Calculated properties

With LDA, we obtain for CuBiSbCl [P3m1, #156] (remark: without LO-TO splitting) a highest phonon wavenumber at q = 0 (without LO–TO splitting) of 212 cm⁻¹.

With PBE, we obtain for CdI2-type magnesium iodide [P-3m1, #164] (+2% equibiaxial strain in (0001), other strain components zero) a computed band gap Eg of 3.40 eV.

With PBEsol, we obtain for NiAg2Al3 [P4/mmm, #123] (under biaxial strain of +1.5% in the (001) plane) a DOS near EF (about ±0.2 eV) of 0.219 states/eV per atom, a strain-induced change in total energy of 1.994 meV/atom and an average in-plane stress (tensile positive) of 1.450 GPa.

With PBEsol, we obtain for Ag2PbSnS4 [C2/m, #12] ([100] axis strained uniaxially by +1.6%) a volume of 20.3 Å³ per atom.

Calculations on LiBaGaP2 [I-4m2, #119] ([001] axis strained uniaxially by -2%) with PBEsol yield a computed minimum direct band gap of 0.237 eV.

Calculations on yttrium hexaboride [Pm-3m, #221] with PBE yield a formation enthalpy of -0.40 eV/atom.

With r2SCAN, we obtain for Ag2Co2O3 [P21/c, #14] a largest single-site spin moment (m_max) of 2.560 Bohr magnetons.

With PET-OMAD-S (machine-learned potential), we obtain for HfGeSiN4 [I212121] a volume of 11.0 Å³ per atom.

With PBE, we obtain for ditungsten nitride [P42/mnm, #136] a volume of 12.6 Å³ per atom.

With PET-OMat-S (machine-learned potential), we obtain for TaNb2P3 [P-6m2, #187] a softest optical mode frequency at q = 0 (negative if unstable) of 137.2 cm⁻¹.

With rVV10, we obtain for GaAs [I4mm] (at 1.5 GPa) a softest optical mode frequency at q = 0 (negative if unstable) of 140.8 cm⁻¹.

Calculations on dhcp silver (under biaxial strain of +2.4% in the (0001) plane) with PBEsol yield a (0001) out-of-plane strain of -1.909 %.

With GW (G₀W₀@PBE), we obtain for Li2SrSnS4 [I-42m] (+2.4% uniaxial strain along [100]) a computed minimum direct band gap of 3.963 eV. Experimentally, unstrained Li2SrSnS4 (I-42m) has an optical gap of 3.1 eV (at an unstated temperature, from the absorption edge).

Calculations on Sn8SiC [Imm2, #44] with LDA yield a transverse sound velocity vt of the polycrystalline aggregate of 2.202 km s⁻¹ and a ΘD (elastic) of 242.3 K.

With PET-OMat-S (machine-learned potential), we obtain for CaMgHf2P4 [P4/mmm, #123] (+6.75% shear, axes [110] and [001]) a strain-induced change in total energy of 12.71 meV/atom and a tangential stress of 3.171 GPa.

With HSE06@PBE, we obtain for W3S5Se [Cm, #8] (+3% equibiaxial strain in (001), other strain components zero) a computed band gap Eg of 1.10 eV.

Calculations on Sn2Ge3S2Te3 [Cm, #8] ([010] axis strained uniaxially by -0.8%) with PBE0@PBE yield a computed minimum direct band gap of 1.397 eV.

With PBEsol, we obtain for FeNiB2 [Pmn21, #31] an a-axis length of 3.070 Å, a lattice parameter b of 5.097 Å, a c-axis length of 3.931 Å, a density ρ of 7.351 g/cm³ and a mean NN distance of 1.959 Å.

With PBEsol, we obtain for Sr2CaMoO6 [Fm-3m] (at 4.5 GPa) a conduction-band effective mass of 0.83 m_e.

With r2SCAN, we obtain for TiTaNb2Ir8 [R3m] a density ρ of 16.77 g/cm³, a mean NN distance of 2.642 Å, an a-axis length of 5.132 Å, a c-axis length of 25.43 Å and a ⟨d⟩ from the Ir site to its 6 NNs of 2.576 Å.

Calculations on CdSn3Te4 [P-43m] with PBEsol yield a softest optical mode frequency at q = 0 (negative if unstable) of -30.28 cm⁻¹.

Calculations on InGaS2 [P-6m2, #187] with PBE+D3(BJ) yield a K0 of 33 GPa.

With PBE, we obtain for Au4In3Sn [Pmm2, #25] ([001] axis strained uniaxially by -1.2%) (remark: doubtful) a strain-induced change in total energy of 0.610 meV/atom.

With PBEsol, we obtain for CoNiIn2 [P4/mmm, #123] (under biaxial strain of -0.8% in the (001) plane) a (001) out-of-plane strain of 1.206 %.